Simulation summary

SnGe₃O₆ (R3) | r2SCAN | net magnetic moment μ 0.00 μ_B/atom
LaNiGa₇ (Cmcm), (0 0 1) surface plane, no spin | r2SCAN (remark: perhaps lowered by a distortion) | surface energy γ 0.76 J m-2
Cs₂PdAu₂ (Cmce) | r2SCAN+rVV10 | B0 36 GPa
Rb₄BP₂ (R3̄m) | r2SCAN+rVV10 | volume per atom 35.3 A^3/atom
wurtzite-derived CdSnN₂ | HSE06 | calculated smallest direct gap 0.86 eV | density 6.94 g/cc
CsTaW₃Se₂S₆ (P6₃/mmc) | HSE06 | calculated VBM–CBM gap 1.94 eV
V2W2O11 (P-1) | r2SCAN+D4 | volume per atom 12.8 A^3/atom
Ga2ZrSe2S2 (R3m) | HSE06 | calculated smallest direct gap 1.53 eV | calculated SOC-corrected band gap 1.05 eV
VNiSi (Pnma), (112) surface | r2SCAN | surface energy γ 2.29 J m-2
BaTa₅Ru₄ (P4/nmm) | r2SCAN (remark: the magnetic order is undecided) | net magnetic moment μ 0.00 μ_B/atom
PmAlO3 (Pnma) | BEEF-vdW | ΔEf -3.29 eV per atom
BaHf6N9 (P-1) | r2SCAN | volume per atom 14.8 A^3/atom
Cs₆TaO₄ (C222₁) | r2SCAN+rVV10 | density 3.44 g/cc | ΔE vs. competing phases 82 meV/atom | E_coh 3.94 eV per atom | D(EF) 0.29 per eV per atom
Y2Cu8InSn (P-4m2), (103) surface | r2SCAN | surface energy γ 1.29 J m-2
ZnSnBi2 (I-42d) | r2SCAN+rVV10 | net magnetic moment μ 0.00 μ_B/atom
Zn2TeSe (R3m) | the study of doping limits (r2SCAN, against HSE06's band edges) | p-type dopability limit above the valence band edge -0.68 eV | EC − EF at the n-type doping limit -0.24 eV
Mo₆Ni₃GeN₂ (C2) | r2SCAN | ΔEf -0.24 eV per atom
Sc₃C₂ (C2/m) | r2SCAN | volume per atom 16.0 A^3/atom
SrSi₄O₉ (C2/m) | HSE06 | calculated VBM–CBM gap 6.58 eV
CaLaAlGeN₄ (I4̄) | an estimate of Ce³⁺'s light (PBEsol ΔSCF and a learned potential's force constants, scaled to measurement) | estimated Ce³⁺ 5d–4f photoluminescence (PL) energy 2.44 eV
SrCuSF (P4/nmm) | HSEsol | volume per atom 16.3 A^3/atom; vs experimental value: volume 16.94 Å³/atom (diffraction)
antiperovskite Sr₃PbO (Pm3̄m) | r2SCAN | density 5.85 g/cc | ΔE vs. competing phases -46 meV/atom | E_coh 3.87 eV per atom
KAg23YNi7F48 (P-1) | r2SCAN+U | ΔEf -1.71 eV per atom
RbScO₂ (R3̄m) | r2SCAN | B0 106 GPa
Y(BF4)3 (P63/m) | r2SCAN | mean specific surface energy of the Wulff polyhedron 0.23 J m-2 | surface area fraction of the dominant form on the equilibrium crystal shape 52 % | flatness of the crystal's equilibrium form 1 | elongation of the equilibrium morphology 1.38 | sphericity (Wulff construction) 0.92 | formation energy of a 5 nm nanoparticle -3.393 eV per atom
Be3BN3 (P63mc) | r2SCAN | volume per atom 6.5 A^3/atom
ThCo₃ (R3̄m) | r2SCAN | modulus of rigidity 40 GPa | elastic modulus 107 GPa
Co₂Sb₃As₃ (R3̄) | r2SCAN+rVV10 | volume per atom 19.9 A^3/atom
ThFe₄P₂ (P4₂/mnm), (1 1 0) surface plane | r2SCAN | surface energy γ 1.65 J m-2
BaY₂Hf₄Se₁₂ (C2/m), no spin | r2SCAN+rVV10 | calculated VBM–CBM gap 1.46 eV
Sr3CdO4 (Pm-3m) | HSE06 | net magnetic moment μ 0.00 μ_B/atom
SrCe₂O₄ (R3̄m), neutral V_Sr, Sr-rich | r2SCAN | formation enthalpy 1.22 eV